{"compound": "trigonal SrMn2Sb2", "space_group": "P-3m1, no. 164", "system": "(0001) plane strained biaxially by -1%", "method": "SevenNet-l3i5 (machine-learned potential)", "remark": "not the ground state", "strain energy [meV/atom]": 0.928, "mean biaxial stress (tension positive) [GPa]": -0.517}
{"compound": "rhombohedral NiAuIn2", "space_group": "R3m, no. 160", "system": "keeping the NiAuAg2 lattice", "method": "r2SCAN", "mean NN distance [angstrom]": 2.632, "⟨d⟩ from the In site to its 12 NNs [angstrom]": 2.895}
{"compound": "Mo2RhNi", "space_group": "P4/mmm", "method": "PET-OMat-S (machine-learned potential)", "lowest ω_opt(Γ) (< 0 if imaginary) [cm⁻¹]": 131.6}
{"compound": "monoclinic TaNbV3", "space_group": "Cm, no. 8", "system": "under 6 GPa pressure", "method": "r2SCAN", "length of lattice vector a [angstrom]": 9.786, "cell parameter along the b axis [angstrom]": 3.091, "cell length c [angstrom]": 6.784, "mass per unit volume [g/cm³]": 9.571, "mean NN distance [angstrom]": 2.586, "shortest center-to-vertex distance in the Nb coordination polyhedron [angstrom]": 2.629}
{"compound": "CuAu-ordered CuInS2", "space_group": "P-4m2", "method": "PBEsol", "remark": "without LO-TO splitting", "highest optical phonon frequency at Γ [cm⁻¹]": 304, "lab value": "CuInS2 (I-42d): highest zone-centre phonon 328 cm⁻¹ (infrared spectroscopy)"}
{"compound": "tetragonal HfPd2Al", "space_group": "P4/mmm, no. 123", "method": "PET-OMAD-S (machine-learned potential)", "bulk modulus B_0 [GPa]": 153}
{"compound": "SnTiO3", "space_group": "P21/m", "method": "r2SCAN", "directional harmonic mean hole mass ⟨1/m_h*⟩⁻¹ [m_e]": 1.264}
{"compound": "monoclinic BiSbTe2Cl2", "space_group": "Pm, no. 6", "method": "r²SCAN+D3(BJ)", "directional harmonic mean hole mass ⟨1/m_h*⟩⁻¹ [m_e]": 1.284}
{"compound": "cubic Li2AuIn", "space_group": "F-43m, no. 216", "method": "r2SCAN", "calculated bandgap [eV]": 0.00}
{"compound": "Ba3Sb2", "space_group": "P-3m1", "method": "PET-OMat-S (machine-learned potential)", "elastic stiffness constant C44 [GPa]": 15.22, "Poisson's ratio (Voigt–Reuss–Hill average)": 0.304, "aggregate compressional wave velocity V_P [km/s]": 2.861, "transverse wave speed c_T in a polycrystalline solid [km/s]": 1.519, "Debye temperature from elastic wave velocities [K]": 141.5}
{"compound": "cubic lithium bismuthide", "method": "PBEsol", "calculated bandgap [eV]": 0.40, "lab value": "band gap 0.7 eV (thermal gap)"}
{"compound": "monoclinic TiNbTaN3", "space_group": "Cm, no. 8", "method": "PBEsol", "⟨d⟩ from the Ta site to its 6 NNs [angstrom]": 2.184}
{"compound": "hexagonal TiVInC", "space_group": "P63mc, no. 186", "method": "PET-OMat-S (machine-learned potential)", "elastic stiffness constant C44 [GPa]": 89.76, "Poisson's ratio (Voigt–Reuss–Hill average)": 0.219, "aggregate compressional wave velocity V_P [km/s]": 6.172, "transverse wave speed c_T in a polycrystalline solid [km/s]": 3.702, "Debye temperature from elastic wave velocities [K]": 502.5}
{"compound": "monoclinic Ga4AlAs3N2", "space_group": "C2, no. 5", "system": "under 8 GPa pressure", "method": "HISS", "calculated bandgap [eV]": 1.94}
{"compound": "orthorhombic cobalt diselenide", "space_group": "Pnnm, no. 58", "system": "keeping the CoTe2 lattice", "method": "HSE06", "maximum atom-resolved spin moment [μ_B]": 1.493}
{"compound": "YBiO2I2", "space_group": "P4mm", "method": "MACE-MPA-0+D3(BJ) (machine-learned potential)", "E_f [eV/atom]": -2.16}